{"formula": "Ag2CoBi", "sg": "Fm-3m", "xc": "PBE", "remark": "doubtful", "D(E) averaged from about 0.2 eV below to about 0.2 eV above EF [states/eV per atom]": 1.250, "average band velocity magnitude at EF [10⁵ m/s]": 2.074, "spin polarisation of the electronic states near the Fermi level [%]": -76.69}
{"formula": "Pd2MgNiO4", "sg": "C2/m", "xc": "r²SCAN", "remark": "doubtful: it includes the strain energy of another functional's geometry", "formation energy [eV atom⁻¹]": -1.28}
{"formula": "IrRh2Al3", "sg": "Cmmm", "xc": "PET-OMAD-S (machine-learned potential)", "formation energy [eV atom⁻¹]": -1.04}
{"formula": "YAlO3", "sg": "R32", "xc": "LDA", "lowest optical-branch frequency at the BZ center (negative for an imaginary mode) [cm-1]": 120.6}
{"formula": "BeIn2SiC2", "sg": "P-6m2", "case": "at the lattice parameters of BeAg2SiC2", "xc": "LDA", "D(E) averaged from about 0.2 eV below to about 0.2 eV above EF [states/eV per atom]": 0.287}
{"formula": "Sc5GaN6", "sg": "P-6m2", "xc": "r²SCAN", "direction-averaged hole mass mh (harmonic mean) [m0]": 0.338, "arithmetic mean of the Voigt and Reuss shear moduli [GPa]": 73.96, "VRH Young's modulus [GPa]": 194.2, "Poisson's ratio νH in the Hill approximation": 0.313, "isotropic aggregate VP [km s⁻¹]": 8.208}
{"formula": "γ-Ag5Zn8", "case": "under uniaxial strain of +3% in the [111] direction", "xc": "PBEsol", "remark": "doubtful", "D(E) averaged from about 0.4 eV below to about 0.4 eV above EF [states/eV per atom]": 0.190, "energy relative to the unstrained structure [meV/atom]": 3.268}
{"formula": "LiNaClBr", "sg": "R3m", "case": "+1.5% biaxial strain in the (0001) plane", "xc": "PBE0@PBE", "calculated minimum direct energy gap [eV]": 6.391}
{"formula": "TaTiSiGe", "sg": "Pm", "xc": "LDA", "V/N [Å3/atom]": 15.0}
{"formula": "CuAu-ordered GaAlAs2", "sg": "P-4m2", "case": "-1% biaxial strain in the (001) plane", "xc": "PET-OMAD-S (machine-learned potential)", "energy relative to the unstrained structure [meV/atom]": 1.412, "average in-plane stress (σxx + σyy)/2 (tensile > 0) [GPa]": -1.001}
{"formula": "ordered Mg0.75Cd0.125Zn0.125O", "sg": "P4/mmm", "case": "biaxially strained by +1.5% in the (001) plane", "xc": "PBE", "V/N [Å3/atom]": 10.5}
{"formula": "HfCl4", "sg": "P2/c", "case": "under uniaxial strain of -3% in the [001] direction", "xc": "HSE06@PBE", "calculated band gap Eg [eV]": 5.53}
{"formula": "ordered Ge0.75Sn0.25", "sg": "P-3m1", "case": "biaxially strained by +1.6% in the (0001) plane", "xc": "PBEsol", "lowest optical-branch frequency at the BZ center (negative for an imaginary mode) [cm-1]": 34.48}
{"formula": "Al2TaNbO8", "sg": "Cm", "case": "+3.6% biaxial strain in the (001) plane", "xc": "PBEsol", "length of lattice vector a [Å]": 12.59, "lattice parameter b [Å]": 3.911, "c [Å]": 6.357, "calculated density [g/cc]": 5.092, "average nearest-neighbour interatomic distance [Å]": 1.875, "minimum first-shell distance around Ta [Å]": 1.812}
{"formula": "ordered Hf0.5Ti0.5N", "sg": "P-6m2", "xc": "PBEsol", "formation energy [eV atom⁻¹]": -1.55}
{"formula": "AlB3P4", "sg": "Imm2", "xc": "PET-OMat-S (machine-learned potential)", "remark": "doubtful: it includes the strain energy of another functional's geometry", "formation energy [eV atom⁻¹]": 0.21}
{"formula": "Hf2ZrNbO8", "sg": "Pmm2", "xc": "PBEsol", "maximum first-shell bond length around niobium [Å]": 2.039}
{"formula": "zinc-blende GaSb", "xc": "optB86b-vdW", "arithmetic mean of the Voigt and Reuss shear moduli [GPa]": 28.77, "VRH Young's modulus [GPa]": 72.00, "stiffness matrix element C11 [GPa]": 75.11, "stiffness matrix element C12 [GPa]": 34.78, "stiffness matrix element C44 [GPa]": 36.52, "Poisson's ratio νH in the Hill approximation": 0.251, "expt.": "shear modulus 34 GPa (polycrystal, 298 K), Young's modulus 85 GPa (polycrystal, 298 K), C11 88.4 GPa (at 298 K, from ultrasonic wave velocities), C12 40.4 GPa (cubic, 298 K), C44 44.8 GPa (302 K, ultrasonic pulse-echo), Poisson's ratio 0.31 (zincblende)"}
{"formula": "ordered W0.5Mo0.5", "sg": "Cmmm", "xc": "PW91", "D(E) averaged from about 0.2 eV below to about 0.2 eV above EF [states/eV per atom]": 0.550, "average band velocity magnitude at EF [10⁵ m/s]": 7.521}
{"formula": "ScInSe2Te", "sg": "R3m", "xc": "LDA", "remark": "doubtful: it includes the strain energy of another functional's geometry", "formation energy [eV atom⁻¹]": -0.99}
{"formula": "PdCoNi2", "sg": "F-43m", "xc": "EAM (force field)", "V/N [Å3/atom]": 12.2}
{"formula": "NbWSe3Te", "sg": "P3m1", "xc": "r²SCAN+rVV10", "remark": "doubtful: it includes the strain energy of another functional's geometry", "formation energy [eV atom⁻¹]": -0.62}
{"formula": "Hf2NbCN2", "sg": "Imm2", "xc": "LAK", "D(E) averaged from about 0.2 eV below to about 0.2 eV above EF [states/eV per atom]": 0.281}
{"formula": "GeTe", "sg": "P63/mmc", "xc": "PBE", "V/N [Å3/atom]": 27.8, "expt.": "GeTe (Fm-3m): volume 27.27 Å³/atom (diffraction)"}